Simulation summary

r²SCAN+U run on Zn₃FeB₆O₁₃ (space group Cm) finished: energy of formation = -2.4 eV/atom
DFT (r2SCAN) run on Ca2Pt9In2Ga6 (space group R-3m) finished: net moment = 0.0 μB/atom
harmonic phonons in HSE06 (as a correction to r²SCAN's) run on TiReTcTe (space group P4/nmm), element: Te finished: lowest optical phonon at Γ (negative if imaginary) by HSE06 = 53 cm⁻¹, highest phonon at Γ without the LO shift by HSE06 = 319 cm⁻¹, lowest phonon among the waves that double the cell (negative if imaginary) by HSE06 = 69 cm⁻¹, most imaginary phonon (negative, or 0 if there is none) by HSE06 = 0 cm⁻¹, top of the phonon spectrum by HSE06 = 335 cm⁻¹, mean phonon frequency by HSE06 = 187 cm⁻¹
r²SCAN+U run on MgNi₄O₈ (space group R3̄m) finished: free path beyond which half of the heat is carried at 300 K by the Boltzmann equation in r2SCAN+U = 76.6 nm, share of the heat-carrying phonons' scattering that is by four-phonon collisions at 300 K by the Boltzmann equation in r2SCAN+U = 2.8 %
DFT (r2SCAN) run on LiNi₃Zn₂ (space group P3̄m1) finished: volume = 11 Å³/atom
DD-r²SCANH with spin-orbit coupling run on Mg₂ZnF₆ (space group Pnnm) finished: calculated band gap = 11.9 eV
DFT (LDA) run on CaPt₂Be₂ (space group I4/mmm) finished: volume = 15 Å³/atom
DFT (r2SCAN) run on Cu7Be6 (space group P4/m), (130) surface finished: work function = 5.0 eV
DFT (r2SCAN) run on LaB₃O₆ (space group P6₃) finished: density = 4.90 g/cm³, energy above competing phases = 130 meV/atom, cohesive energy = 6.81 eV/atom; vs measured: LaB3O6 (monoclinic, C2/c): density 4.18 g/cm³ (single crystal)
DFT (r2SCAN) run on Li₂Mn₃CoNi₃Ga₂Ge (space group Imm2) finished: volume = 12 Å³/atom
DFT (r2SCAN) run on Na11AgAl4F24 (space group R3) finished: net moment = 0.0 μB/atom
DFT (r2SCAN) run on CsRb₂Ag₂GaSeS₃ (space group P2₁/c) finished: density = 3.93 g/cm³, energy above competing phases = 26 meV/atom, cohesive energy = 3.19 eV/atom
r²SCAN+U run on Ti₃SnO₈ (space group P4̄m2), temperature: 300 finished: lattice thermal conductivity in its best direction at 300 K by the Boltzmann equation in r2SCAN+U = 11.11 W/(m K), mean lattice thermal conductivity with one isotope of each element at 300 K by the Boltzmann equation in r2SCAN+U = 9.16 W/(m K), share of the heat-carrying phonons' scattering that is by four-phonon collisions at 300 K by the Boltzmann equation in r2SCAN+U = 7.6 %, free path beyond which half of the heat is carried at 300 K by the Boltzmann equation in r2SCAN+U = 20.6 nm, lattice thermal conductivity along a at 300 K by the Boltzmann equation in r2SCAN+U = 11.11 W/(m K), lattice thermal conductivity along b at 300 K by the Boltzmann equation in r2SCAN+U = 11.11 W/(m K)
DFT (r2SCAN) run on (0 0 1) NiGa₄Al₅ surface (space group P4/mmm), NSP calculation finished: surface energy = 0.7 J/m2
r²SCAN+rVV10 run on Al₂GeSe₄ (space group C2) finished: bulk modulus = 35 GPa
r²SCANh run on La14Ti12O45 (space group P312) finished: calculated band gap with spin-orbit coupling = 4.06 eV, density = 6.17 g/cm³, energy above competing phases = 37 meV/atom
DFT (r2SCAN) run on La₂Hf₂O₅S₂ (space group I4/mmm) finished: shear modulus = 57 GPa, Young's modulus = 150 GPa
hybrid DFT (HSE06) run on Hg2Ga4GeSiP8 (space group P-42m) finished: density = 5.06 g/cm³
DFT (r2SCAN) run on CrN (space group P6₃/mmc) finished: net moment = 0.0 μB/atom
DFT (r2SCAN) run on Ca₇LuPd₈ (space group Pm3̄m) finished: density = 6.35 g/cm³, energy above competing phases = 5 meV/atom, cohesive energy = 3.94 eV/atom, states at Fermi level = 0.31 per eV per atom
r²SCAN+rVV10 run on (2 0 1) ZrAu₃ surface (space group Pmmn) finished: work function = 4.6 eV
HSEsol run on WO₃ (space group Aea2) finished: energy of formation = -2.2 eV/atom; vs measured: WO3 (P21/c): formation enthalpy -842.9 kJ/mol
DFT (r2SCAN) run on Ta₆Nb₄O₇ (space group I4/mmm) finished: density = 11.55 g/cm³, energy above competing phases = 28 meV/atom, cohesive energy = 7.28 eV/atom, states at Fermi level = 0.35 per eV per atom
DFT (r2SCAN) run on AgScO₂ (space group P6₃/mmc) finished: volume = 14 Å³/atom
DFT (r2SCAN) run on NbCd₄ (space group I4/mmm) finished: density = 9.00 g/cm³, energy above competing phases = 88 meV/atom, cohesive energy = 2.05 eV/atom, states at Fermi level = 0.41 per eV per atom
DFT (r2SCAN) run on Mn2Fe2PS3 (space group Amm2), (013) surface finished: surface energy = 0.7 J/m2
DFT-PBEsol run on (0 1 2) Tl₂Sb₂O(PO₄)₂ surface (space group P2₁/c) finished: surface energy = 0.2 J/m2
DFT (r2SCAN) run on ZrTa₂N (space group P4/nmm) finished: bulk modulus = 216 GPa
Boltzmann equation in r²SCAN run on AgZn₂BO₄ (space group I4̄2m) finished: share of the lattice thermal conductivity that is tunnelling between modes at 300 K by the Boltzmann equation in r2SCAN = 3.11 %, ratio of the best direction's lattice thermal conductivity to the worst's at 300 K by the Boltzmann equation in r2SCAN = 1.38, lattice thermal conductivity in its worst direction at 300 K by the Boltzmann equation in r2SCAN = 5.32 W/(m K), mean width of the phonons, as a share of their frequency, at 300 K by the Boltzmann equation in r2SCAN = 1.99 %, mean lattice thermal conductivity in r2SCAN at 300 K = 6.7 W/(m K)
Boltzmann equation in r²SCAN+rVV10 run on stannite Cu2HgSiTe4 (space group I-42m), temperature: 300 finished: mean lattice thermal conductivity at 300 K by the Boltzmann equation in r2SCAN = 2.60 W/(m K), lattice thermal conductivity in its worst direction at 300 K by the Boltzmann equation in r2SCAN = 2.15 W/(m K), ratio of the best direction's lattice thermal conductivity to the worst's at 300 K by the Boltzmann equation in r2SCAN = 1.32, mean width of the phonons, as a share of their frequency, at 300 K by the Boltzmann equation in r2SCAN = 2.15 %, share of the lattice thermal conductivity that is tunnelling between modes at 300 K by the Boltzmann equation in r2SCAN = 3.22 %
DFT (r2SCAN) run on RbSn₁₆Si₃Sb₃ (space group R3m) finished: volume = 35 Å³/atom
r²SCAN+rVV10 run on Ba₄Pd (space group I4/mmm) finished: spin polarisation of the current, negative for the minority spin = 0.00 %, root-mean-square Fermi velocity = 3.75 10⁵ m/s, lowest plasma frequency of any direction = 1.83 eV, resistivity times mean free path = 47.3 10⁻¹⁶ Ω m², resistivity times mean free path, along the best axis = 33.6 10⁻¹⁶ Ω m², resistivity times mean free path, along the worst axis = 59.4 10⁻¹⁶ Ω m²